DFT results

Task: estimate the r2SCAN+D3(BJ) result for AgCaSeBr [R-3m, No. 166] (remark: without LO-TO splitting).
Answer: highest-frequency Γ mode without LO–TO splitting 245 cm-1

Q: What does r²SCAN give for MgBaPH [P3m1, No. 156]?
A: The mean atomic volume is 21 A^3/atom.

Q: What does r2SCAN-L give for B2 AlIr [Pm-3m, No. 221] (+1.5% equibiaxial strain in (110))?
A: The mean atomic volume is 14 A^3/atom.

Task: estimate the HSE06 result for PdSi2 [Fm-3m, No. 225] (remark: doubtful: it includes the strain energy of another functional's geometry).
Answer: ΔH_f -0.2 eV/atom

Q: What does PET-MAD-S 1.6 (machine-learned potential) give for Nb2WB6 [R-3m]?
A: The Debye temperature from elastic constants is 664.9 K.

Task: estimate the r2SCAN+SOC result for RhYTe [F-43m, No. 216].
Answer: calculated energy band gap 0.5 eV

Task: estimate the PET-OMAD-S (machine-learned potential) result for Hf2Ge [I4/mcm] (+1.5% shear strain between [001] and [110]).
Answer: E(ε) − E(0) 1.078 meV per atom and shear stress 1.233 GPa

Task: estimate the r²SCAN result for Al6NiRu5 [P4/mmm, No. 123].
Answer: room-temperature resistivity 11 μΩ-cm

Q: What does OFR2 give for Al4NiPtRh2 [R-3m, No. 166]?
A: The density of states within about 0.2 eV of the Fermi energy is 0.580 states/eV per atom.

Q: What does HSE06 give for Mg2Hg2SSe3 [P3m1]?
A: The calculated energy band gap is 1.0 eV.

Q: What does PBEsol give for SnNaKF6 [P312, No. 149]?
A: The mean atomic volume is 18 A^3/atom.
Experiment gives SnNaKF6 (Pna21) a volume of 15.98 Å³/atom (diffraction).

Q: What does HISS give for BaPt2As [I-42d] (-2% uniaxial strain along [110])?
A: The mean atomic volume is 27 A^3/atom.

Task: estimate the GW (G0W0@HSE06) result for ZnGa2SiN4 [I-42m] (on the lattice of ZnGa2GeN4).
Answer: calculated E_g^dir 4.078 eV

Q: What does PBEsol give for Cu2Li3 [Fmmm, No. 69]?
A: The density of states within about 0.4 eV of the Fermi energy is 0.360 states/eV per atom and the highest phonon frequency at q = 0 for the cell used in the calculation is 446.5 cm-1.

Task: estimate the SevenNet-l3i5 (machine-learned potential) result for MgSrOTe [P6_3mc, No. 186].
Answer: isotropic shear modulus μ (Hill approximation) 20.78 GPa, E_Hill 53.23 GPa, elastic tensor component C11 73.65 GPa, elastic tensor component C12 32.16 GPa, elastic tensor component C13 25.27 GPa and elastic tensor component C33 56.50 GPa

Q: What does WC give for Y2ZnAl [Imm2]?
A: The density of states within about 0.2 eV of the Fermi energy is 0.863 states/eV per atom and the average Fermi velocity is 2.762 10⁵ m/s.

Task: estimate the PET-OMat-S+D3(BJ) (machine-learned potential) result for Li2ThSnSe4 [P2/m] (remark: without LO-TO splitting).
Answer: highest-frequency Γ mode without LO–TO splitting 264 cm-1

Q: What does PBEsol give for CuFeBa4O6 [C2/m, No. 12]?
A: The mean atomic volume is 17 A^3/atom.

Q: What does HSE06 give for zinc-blende SiGe (+2% equibiaxial strain in (110))?
A: The calculated E_g^dir is 1.997 eV.

Q: What does LDA give for AlCu2Ba [R-3m, No. 166]?
A: The calculated energy band gap is 0.0 eV.

Task: estimate the HSE06 result for Mg4GaSn [P4/mmm] (remark: doubtful: it includes the strain energy of another functional's geometry).
Answer: ΔH_f -0.1 eV/atom

Q: What does PBEsol+D3(BJ) give for Hg2BeO3 [Imm2, No. 44]?
A: The calculated energy band gap is 0.0 eV.

Q: What does vdW-DF3-opt1 give for K2AgSb [Cmcm]?
A: The calculated E_g^dir is 1.337 eV.

Q: What does MACE-MPA-0 (machine-learned potential) give for CoRhTa [P6_3/mmc, No. 194] (-1.5% equibiaxial strain in (0001))?
A: The E(ε) − E(0) is 11.95 meV per atom and the mean in-plane normal stress in the tension-positive convention is -9.410 GPa.